Relaxed structures from a DFT study of Mo on As's site in As2Se3 (P21/c)

They can include metastable forms and reference structures, such as a clean host or a free molecule. Learned potentials proposed many of the starting structures, and made any amorphous part.

A periodic cell (As23MoSe36, charge +1, net moment 2 μB), relaxed in DD-RSH-CAM:
60
Lattice="0 9.9959 0 0.1042 0 12.0943 12.9675 0 0.0064" pbc="T T T"
As 3.776 6.746 0.183
As 8.145 6.793 0.202
As 12.457 6.777 0.199
Se 0.156 8.83 1.194
Se 4.425 8.803 1.186
Se 8.775 8.856 1.201
Se 1.951 2.103 1.442
Se 10.568 2.115 1.412
Se 6.218 2.102 1.46
Se 2.259 5.953 1.9
Se 6.62 5.977 1.901
Se 10.92 6.009 1.916
As 10.38 8.146 2.846
As 1.694 8.063 2.882
As 5.982 8.074 2.867
As 0.477 3.014 3.141
As 9.257 3.156 3.145
As 4.869 3.103 3.207
Se 12.783 0.883 4.159
Se 4.284 0.984 4.163
Se 8.872 1.036 4.339
Se 0.272 7.099 4.598
Se 4.624 7.053 4.598
Se 9.004 7.254 4.63
Se 6.511 3.819 4.849
Se 10.817 3.805 4.829
Se 1.977 3.755 4.861
Mo 11.069 1.531 5.672
As 2.752 1.741 5.873
As 7.084 1.793 5.91
As 1.703 8.225 6.222
As 5.993 8.24 6.22
As 10.341 8.415 6.286
Se 2.338 6.166 7.228
Se 6.679 6.206 7.247
Se 11.045 6.326 7.182
Se 12.399 2.66 7.416
Se 8.561 2.827 7.525
Se 4.138 2.934 7.467
Se 4.472 9.023 7.93
Se 0.248 9.038 7.984
Se 8.79 9.079 8.001
As 3.89 6.915 8.912
As 8.228 6.934 8.931
As 12.583 6.931 8.938
As 2.769 1.957 9.223
As 11.279 1.724 9.344
As 7.041 1.911 9.255
Se 10.749 3.922 10.151
Se 2.184 4.061 10.205
Se 6.488 4.051 10.184
Se 2.509 7.918 10.638
Se 11.184 7.93 10.65
Se 6.841 7.923 10.654
Se 4.34 1.206 10.885
Se 13.021 1.163 10.906
Se 8.518 1.177 10.986
As 0.647 3.245 11.887
As 4.957 3.269 11.906
As 9.23 3.263 11.904

A periodic cell (As23MoSe36, net moment 3 μB), relaxed in DD-RSH-CAM:
60
Lattice="0 9.9959 0 0.1042 0 12.0943 12.9675 0 0.0064" pbc="T T T"
As 3.793 6.731 0.206
As 12.467 6.748 0.198
As 8.174 6.775 0.21
Se 0.149 8.815 1.178
Se 4.456 8.797 1.185
Se 8.793 8.85 1.191
Se 10.573 2.141 1.414
Se 1.897 2.079 1.495
Se 6.193 2.082 1.451
Se 2.269 5.975 1.926
Se 6.657 5.985 1.925
Se 10.93 6.021 1.927
As 10.407 8.173 2.847
As 1.683 8.099 2.886
As 6.012 8.087 2.875
As 9.203 3.173 3.126
As 0.4 3 3.207
As 4.808 3.071 3.187
Se 12.66 0.925 4.17
Se 4.225 0.962 4.157
Se 8.811 1.017 4.235
Se 0.282 7.114 4.607
Se 4.647 7.064 4.602
Se 9.018 7.287 4.635
Se 6.445 3.789 4.835
Se 10.689 3.911 4.82
Se 1.983 3.773 4.855
As 7.079 1.735 5.831
Mo 10.889 1.67 5.835
As 2.671 1.743 5.863
As 1.703 8.246 6.235
As 6.025 8.228 6.236
As 10.37 8.414 6.304
Se 2.35 6.171 7.22
Se 6.709 6.181 7.242
Se 11.058 6.303 7.19
Se 12.6 2.698 7.442
Se 8.6 2.795 7.422
Se 4.092 2.906 7.465
Se 0.252 9.038 8.003
Se 4.51 9.001 7.952
Se 8.804 9.047 8.018
As 3.903 6.888 8.912
As 8.25 6.901 8.939
As 12.6 6.912 8.934
As 2.736 1.936 9.226
As 7.102 1.87 9.22
As 11.37 1.839 9.276
Se 6.505 4.013 10.135
Se 2.193 4.041 10.229
Se 10.762 3.991 10.159
Se 2.534 7.893 10.646
Se 11.202 7.913 10.648
Se 6.856 7.886 10.661
Se 4.353 1.174 10.852
Se 13 1.183 10.933
Se 8.567 1.188 10.966
As 0.653 3.243 11.925
As 4.966 3.235 11.867
As 9.25 3.283 11.894

A periodic cell (As23MoSe36, charge -1, net moment 2 μB), relaxed in DD-RSH-CAM:
60
Lattice="0 9.9959 0 0.1042 0 12.0943 12.9675 0 0.0064" pbc="T T T"
As 4.738 3.176 0.012
As 9.192 3.258 0.044
As 12.326 6.889 0.098
As 3.666 6.812 0.166
As 8.008 6.75 0.182
Se 2.29 1.994 1.244
Se 4.392 8.815 1.221
Se 12.849 8.92 1.23
Se 8.601 8.774 1.282
Se 6.206 2.004 1.53
Se 10.653 2.058 1.587
Se 10.82 5.949 1.721
Se 2.094 6.082 1.848
Se 6.452 5.889 1.852
As 1.529 8.211 2.817
As 10.158 7.934 2.915
As 5.9 7.967 2.902
As 0.499 3.017 3.189
As 4.901 2.939 3.337
As 9.768 3.279 3.502
Se 4.204 0.83 4.232
Se 12.768 0.961 4.157
Se 11.646 4.247 4.569
Se 8.816 6.783 4.587
Se 4.493 6.987 4.616
Se 0.238 7.168 4.575
Se 9.049 0.464 4.663
Se 2.124 3.795 4.809
Se 6.65 3.477 4.878
Mo 10.812 2.082 5.547
As 2.659 1.744 5.86
As 7.323 1.466 6.009
As 10.16 8.014 6.21
As 5.973 8.103 6.207
As 1.53 8.334 6.25
Se 8.923 2.794 7.194
Se 6.497 6.054 7.296
Se 2.191 6.273 7.255
Se 12.501 2.764 7.412
Se 4.179 2.929 7.384
Se 10.769 5.986 7.362
Se 8.652 8.897 7.894
Se 4.471 9.049 7.883
Se 12.827 9.024 7.859
As 8.095 6.813 8.941
As 12.342 6.921 8.91
As 3.783 6.99 8.912
As 2.897 1.984 9.165
As 11.329 1.91 9.293
As 6.927 2.059 9.511
Se 2.383 4.05 10.2
Se 10.771 4.001 10.375
Se 6.49 4.191 10.43
Se 6.734 7.911 10.642
Se 2.443 8.042 10.633
Se 10.98 8.005 10.598
Se 4.726 1.216 10.689
Se 0.15 1.227 10.789
Se 8.525 1.224 11.087
As 0.865 3.184 11.928

A periodic cell (As23MoSe36, charge -2, net moment 1 μB), relaxed in DD-RSH-CAM:
60
Lattice="0 9.9959 0 0.1042 0 12.0943 12.9675 0 0.0064" pbc="T T T"
As 8.17 6.757 0.25
As 12.454 6.791 0.25
As 3.808 6.684 0.261
Se 0.224 8.845 1.198
Se 4.474 8.755 1.222
Se 8.702 8.87 1.198
Se 6.196 2.056 1.421
Se 10.584 2.238 1.373
Se 1.835 2.163 1.481
Se 2.25 5.972 1.976
Se 6.685 5.95 1.994
Se 10.931 6.142 2.027
As 10.406 8.345 2.835
As 6.017 8.049 2.929
As 1.687 8.099 2.955
As 9.189 3.336 3.052
As 4.792 3.028 3.159
As 0.337 3.07 3.204
Se 4.182 0.918 4.114
Se 12.617 0.938 4.09
Se 8.836 1.129 4.081
Se 4.645 7.012 4.637
Se 0.226 7.209 4.679
Se 9.155 7.648 4.75
Se 6.398 3.747 4.822
Se 1.984 3.765 4.824
Se 10.577 3.861 4.884
As 7.152 1.684 5.747
Mo 10.825 1.464 5.775
As 2.602 1.701 5.809
As 6.055 8.171 6.273
As 1.731 8.254 6.309
As 10.366 9.119 6.298
Se 2.372 6.137 7.229
Se 11.046 6.554 7.195
Se 12.606 2.49 7.336
Se 8.65 2.759 7.347
Se 6.733 6.122 7.267
Se 4.055 2.804 7.433
Se 4.541 8.943 8
Se 8.569 9.152 8.018
Se 0.442 9.018 8.168
As 3.928 6.817 8.928
As 12.548 6.86 8.932
As 8.302 6.954 8.912
As 7.162 1.814 9.141
As 11.38 1.752 9.196
As 2.695 1.877 9.214
Se 10.769 3.954 10.006
Se 6.503 3.96 10.078
Se 2.186 4.01 10.174
Se 2.564 7.825 10.677
Se 6.827 7.794 10.698
Se 11.203 7.922 10.693
Se 4.328 1.131 10.836
Se 8.602 1.184 10.924
Se 12.985 1.185 10.938
As 4.985 3.195 11.812
As 9.284 3.308 11.795
As 0.609 3.276 11.874

A periodic cell (As23MoSe36, charge -3), relaxed in DD-RSH-CAM with forces of up to 0.10 eV/Å left:
60
Lattice="0 9.9959 0 0.1042 0 12.0943 12.9675 0 0.0064" pbc="T T T"
As 3.82 6.657 0.296
As 8.236 6.775 0.282
As 12.452 6.814 0.302
Se 4.48 8.738 1.238
Se 0.286 8.88 1.199
Se 8.674 8.929 1.2
Se 10.608 2.266 1.336
Se 6.196 2.026 1.409
Se 1.818 2.149 1.596
Se 2.256 5.961 2.012
Se 6.726 5.959 2.008
Se 10.934 6.229 2.106
As 10.404 8.459 2.832
As 6.036 8.052 2.938
As 9.18 3.346 3.003
As 1.679 8.088 2.991
As 4.728 2.975 3.111
As 0.378 3.127 3.264
Se 4.196 0.873 4.109
Se 8.889 1.19 4.137
Se 12.459 1.08 4.156
Se 4.671 7.01 4.653
Se 0.197 7.215 4.708
Se 6.322 3.747 4.77
Se 9.212 7.813 4.799
Se 2.083 3.754 4.861
Se 10.427 3.991 4.923
As 7.057 1.689 5.672
As 2.638 1.681 5.852
Mo 10.777 1.679 5.953
As 1.71 8.232 6.348
As 6.08 8.164 6.29
As 10.326 9.319 6.396
Se 12.799 2.587 7.217
Se 6.83 6.12 7.244
Se 8.547 2.795 7.256
Se 2.374 6.107 7.252
Se 11.036 6.391 7.278
Se 4.055 2.76 7.489
Se 4.568 8.9 8.029
Se 8.575 9.158 8.057
Se 0.424 8.978 8.199
As 11.233 1.7 8.619
As 3.937 6.77 8.944
As 8.437 6.908 8.888
As 12.53 6.79 8.973
As 7.122 1.813 9.115
As 2.604 1.813 9.281
Se 10.674 3.893 9.773
Se 6.468 3.939 10.068
Se 2.226 3.972 10.226
Se 6.89 7.718 10.682
Se 2.587 7.788 10.696
Se 11.189 7.893 10.73
Se 0.168 1.108 10.876
Se 4.3 1.072 10.858
Se 8.613 1.167 10.853
As 9.344 3.293 11.664
As 4.956 3.141 11.803
As 0.579 3.127 11.87

A periodic cell (As23MoSe36, charge -1), relaxed in DD-RSH-CAM:
60
Lattice="0 9.9959 0 0.1042 0 12.0943 12.9675 0 0.0064" pbc="T T T"
As 9.297 3.316 0.056
As 12.335 6.875 0.119
As 3.689 6.774 0.163
As 8.025 6.765 0.185
Se 4.39 8.795 1.212
Se 12.926 8.909 1.21
Se 8.599 8.802 1.277
Se 2.014 2.033 1.423
Se 6.26 2.014 1.458
Se 10.734 2.11 1.568
Se 10.834 5.97 1.761
Se 6.488 5.891 1.861
Se 2.127 6.04 1.858
As 1.565 8.166 2.825
As 5.898 7.964 2.899
As 10.177 7.995 2.904
As 0.503 2.88 3.195
As 4.913 2.948 3.253
As 9.691 3.278 3.552
Se 4.23 0.843 4.179
Se 12.476 0.946 4.18
Se 4.508 6.948 4.607
Se 8.842 6.868 4.599
Se 0.244 7.137 4.569
Se 9.08 0.553 4.697
Se 11.435 4.338 4.712
Se 2.063 3.695 4.844
Se 6.609 3.46 4.857
Mo 10.793 2.242 5.619
As 7.19 1.385 5.927
As 2.739 1.694 5.902
As 5.966 8.085 6.201
As 10.185 8.111 6.212
As 1.555 8.296 6.239
Se 8.777 2.711 7.169
Se 2.182 6.223 7.245
Se 6.562 6.053 7.29
Se 12.552 2.787 7.377
Se 4.192 2.889 7.443
Se 10.775 6.068 7.367
Se 4.472 8.991 7.892
Se 8.647 8.951 7.895
Se 12.89 9.032 7.869
As 3.782 6.925 8.899
As 12.374 6.936 8.925
As 8.124 6.864 8.952
As 2.835 1.961 9.218
As 11.332 1.996 9.262
As 7.243 1.97 9.369
Se 2.277 4.039 10.257
Se 6.615 4.085 10.284
Se 10.83 4.1 10.359
Se 2.454 7.987 10.625
Se 11.016 8.02 10.615
Se 6.738 7.926 10.653
Se 4.522 1.182 10.782
Se 13.043 1.202 10.791
Se 8.698 1.26 11.076
As 0.685 3.188 11.917
As 5.012 3.2 11.941

A periodic cell (As23MoSe36, charge -1, net moment 2 μB), relaxed in DD-RSH-CAM with forces of up to 0.19 eV/Å left:
60
Lattice="0 9.9959 0 0.1042 0 12.0943 12.9675 0 0.0064" pbc="T T T"
As 9.264 3.281 0.036
As 12.34 6.874 0.13
As 3.698 6.771 0.17
As 8.034 6.765 0.193
Se 4.399 8.792 1.212
Se 12.936 8.906 1.216
Se 8.618 8.8 1.279
Se 2.029 1.972 1.405
Se 6.275 1.994 1.459
Se 10.689 2.092 1.598
Se 10.838 5.972 1.774
Se 6.505 5.887 1.872
Se 2.131 6.03 1.855
As 1.573 8.158 2.828
As 5.917 7.97 2.896
As 10.18 7.987 2.915
As 0.514 3.02 3.132
As 4.909 2.95 3.227
As 9.723 3.297 3.522
Se 4.244 0.854 4.186
Se 12.618 1.033 4.158
Se 8.822 6.877 4.597
Se 4.528 6.963 4.609
Se 0.244 7.137 4.57
Se 8.957 0.516 4.733
Se 11.462 4.287 4.71
Se 6.57 3.561 4.842
Se 2.121 3.772 4.784
Mo 10.758 2.077 5.588
As 2.7 1.743 5.85
As 7.169 1.531 5.976
As 5.974 8.109 6.206
As 10.179 8.09 6.216
As 1.567 8.289 6.236
Se 2.19 6.22 7.247
Se 6.57 6.074 7.288
Se 8.65 2.844 7.386
Se 12.489 2.795 7.393
Se 4.161 2.911 7.416
Se 10.806 6.068 7.368
Se 8.654 8.934 7.908
Se 4.466 8.989 7.896
Se 12.9 9.03 7.862
As 3.789 6.92 8.901
As 12.381 6.946 8.939
As 8.139 6.848 8.961
As 2.852 1.934 9.194
As 11.327 1.931 9.267
As 7.21 1.945 9.351
Se 2.302 4.013 10.227
Se 10.801 4.04 10.33
Se 6.591 4.066 10.275
Se 2.463 7.976 10.63
Se 11.018 8.023 10.63
Se 6.745 7.91 10.655
Se 4.538 1.154 10.762
Se 13.049 1.183 10.802
Se 8.669 1.223 11.075
As 0.744 3.166 11.913
As 5.013 3.171 11.938

A periodic cell (As23MoSe36, net moment 1 μB), relaxed in DD-RSH-CAM:
60
Lattice="0 9.9959 0 0.1042 0 12.0943 12.9675 0 0.0064" pbc="T T T"
As 3.831 6.725 0.197
As 12.504 6.749 0.199
As 8.212 6.797 0.203
Se 0.21 8.82 1.155
Se 4.491 8.8 1.165
Se 8.841 8.88 1.167
Se 10.522 2.159 1.406
Se 1.867 2.101 1.483
Se 6.152 2.103 1.451
Se 2.312 5.975 1.922
Se 6.715 6.008 1.933
Se 10.959 6.05 1.938
As 10.475 8.228 2.816
As 1.733 8.103 2.874
As 6.049 8.111 2.862
As 9.206 3.232 3.145
As 0.344 2.984 3.199
As 4.782 3.09 3.197
Se 12.672 0.862 4.15
Se 4.185 0.979 4.155
Se 8.791 1.054 4.216
Se 4.687 7.07 4.583
Se 0.311 7.151 4.596
Se 9.093 7.41 4.642
Se 6.417 3.789 4.849
Se 1.907 3.765 4.856
Se 10.728 3.776 4.881
Mo 10.92 1.464 5.777
As 7.07 1.74 5.838
As 2.632 1.742 5.861
As 1.763 8.249 6.225
As 6.044 8.242 6.229
As 10.362 8.62 6.324
Se 11.086 6.466 7.129
Se 2.391 6.163 7.197
Se 6.76 6.197 7.226
Se 12.469 2.618 7.4
Se 8.557 2.78 7.459
Se 4.048 2.906 7.463
Se 4.526 8.997 7.949
Se 0.361 9.052 8.027
Se 8.768 9.124 8.042
As 3.938 6.873 8.899
As 8.292 6.938 8.922
As 12.632 6.93 8.914
As 2.675 1.948 9.221
As 7.018 1.91 9.22
As 11.299 1.765 9.287
Se 10.717 3.945 10.119
Se 6.418 4.044 10.145
Se 2.125 4.053 10.212
Se 2.562 7.875 10.633
Se 6.883 7.896 10.65
Se 11.247 7.92 10.643
Se 4.277 1.182 10.862
Se 12.964 1.172 10.936
Se 8.472 1.206 10.974
As 0.599 3.243 11.917
As 4.896 3.245 11.876
As 9.206 3.295 11.881

A periodic cell (As23MoSe36, net moment 3 μB), relaxed in DD-RSH-CAM:
60
Lattice="0 9.9959 0 0.1042 0 12.0943 12.9675 0 0.0064" pbc="T T T"
As 3.822 6.732 0.196
As 8.21 6.79 0.207
As 12.497 6.76 0.194
Se 0.192 8.827 1.168
Se 4.488 8.8 1.17
Se 8.832 8.87 1.179
Se 6.16 2.093 1.447
Se 10.531 2.156 1.415
Se 1.869 2.096 1.498
Se 2.3 5.984 1.921
Se 6.702 5.997 1.928
Se 10.964 6.036 1.925
As 10.455 8.197 2.832
As 1.719 8.108 2.881
As 6.042 8.1 2.866
As 9.161 3.187 3.127
As 0.352 3.006 3.207
As 4.768 3.085 3.179
Se 4.196 0.972 4.148
Se 12.619 0.936 4.181
Se 8.783 1.024 4.228
Se 0.306 7.134 4.599
Se 4.676 7.071 4.589
Se 9.064 7.325 4.627
Se 6.399 3.796 4.834
Se 10.64 3.914 4.827
Se 1.941 3.779 4.854
As 7.046 1.742 5.819
Mo 10.844 1.669 5.839
As 2.629 1.744 5.85
As 6.047 8.232 6.231
As 1.733 8.257 6.229
As 10.388 8.463 6.311
Se 2.376 6.175 7.205
Se 6.733 6.181 7.233
Se 11.087 6.342 7.175
Se 12.555 2.694 7.433
Se 8.584 2.781 7.408
Se 4.048 2.901 7.461
Se 4.532 9.009 7.947
Se 0.293 9.052 8.002
Se 8.813 9.069 8.028
As 3.928 6.89 8.898
As 8.272 6.911 8.929
As 12.635 6.925 8.926
As 2.694 1.932 9.224
As 7.072 1.872 9.216
As 11.337 1.837 9.272
Se 6.477 4.021 10.119
Se 10.732 3.998 10.146
Se 2.155 4.042 10.218
Se 2.56 7.895 10.637
Se 11.238 7.927 10.641
Se 6.88 7.888 10.656
Se 4.321 1.179 10.848
Se 12.957 1.193 10.947
Se 8.53 1.188 10.964
As 4.939 3.241 11.854
As 0.622 3.256 11.927
As 9.219 3.291 11.879

A periodic cell (As23MoSe36, charge +3), relaxed in r2SCAN+rVV10 with forces of up to 0.20 eV/Å left:
60
Lattice="0 9.9959 0 0.1042 0 12.0943 12.9675 0 0.0064" pbc="T T T"
As 3.744 6.747 0.131
As 12.479 6.825 0.108
As 8.126 6.836 0.151
Se 0.118 8.849 1.214
Se 4.388 8.775 1.213
Se 8.767 8.864 1.238
Se 1.976 2.021 1.446
Se 10.537 2.116 1.397
Se 6.332 2.055 1.589
Se 10.883 5.941 1.745
Se 2.222 5.912 1.849
Se 6.604 5.91 1.84
As 1.674 8.019 2.88
As 5.966 7.99 2.882
As 10.351 8.017 2.856
As 0.541 3.016 3.143
As 9.181 3.122 3.081
As 4.895 3.048 3.326
Se 4.27 0.875 4.188
Se 12.471 1.04 4.205
Se 9.046 1.01 4.334
Se 10.968 4.347 4.566
Se 4.608 6.924 4.602
Se 0.261 6.991 4.581
Se 8.922 7.043 4.598
Se 2.028 3.734 4.887
Se 6.533 3.716 4.985
Mo 10.936 2.318 5.657
As 2.699 1.646 5.864
As 7.204 1.631 5.942
As 6.018 8.137 6.196
As 1.688 8.162 6.191
As 10.375 8.196 6.214
Se 8.946 2.693 7.241
Se 2.335 6.124 7.262
Se 6.687 6.128 7.303
Se 10.978 6.137 7.275
Se 12.386 2.801 7.46
Se 4.1 2.878 7.463
Se 0.171 9.065 7.873
Se 4.48 9.052 7.879
Se 8.846 9.061 7.915
As 3.889 6.955 8.926
As 12.589 6.97 8.92
As 8.242 6.969 8.95
As 2.863 1.865 9.258
As 11.132 1.829 9.446
As 6.795 1.964 9.44
Se 10.702 4.077 10.215
Se 2.289 3.962 10.262
Se 6.455 4.185 10.33
Se 2.482 8.006 10.625
Se 6.81 8.017 10.633
Se 11.159 8.008 10.599
Se 4.773 1.169 10.77
Se 12.899 1.176 10.922
Se 8.489 1.212 11.013
As 0.663 3.235 11.928
As 9.151 3.362 11.93
As 5.02 3.278 12.095
